Simulation summary

compound  symmetry  case  functional  remark  result  experimental value
Na₅NiSO₂  P4/mmm, No. 123  -  GGA-PBEsol  -  V/N 18.4 Å3/atom  volume 18.99 Å³/atom (diffraction)
YLuO₃  I4/mcm, No. 140  cell parameters taken from LaLuO₃  PBE0  -  computed band-gap energy 4.62 eV  -
TaW₄CN₄  P6̄m2, No. 187  -  GGA-PBEsol  doubtful: it includes the strain energy of another functional's geometry  E_form -0.52 eV per atom  -
BaSr2MgGe2O8  P-3m1  -4.5% biaxial strain in the (0001) plane  GGA-PBE  -  ε_zz (z normal to the (0001) plane) 1.737 %  -
WMo3N4  P-6m2  -  SevenNet-0 (machine-learned potential)  -  lowest ω_opt(Γ) (< 0 if imaginary) 52.55 cm-1  -
spinel cadmium aluminate  -  ε_[001] = +1.6%, uniaxial  HSE06@PBE  -  computed minimum vertical band gap 4.380 eV  -
InGaPAs  R3m  +2.4% biaxial strain in the (0001) plane  PBE+D3(BJ)  -  ΔE vs. the undeformed cell 11.10 meV/atom; mean in-plane stress σ_∥ (positive = tensile) 2.825 GPa  -
HfZrN₂  P6̄m2, No. 187  ε_[0001] = +3.6%, uniaxial  vdW-DF-C09  -  V/N 12.0 Å3/atom  -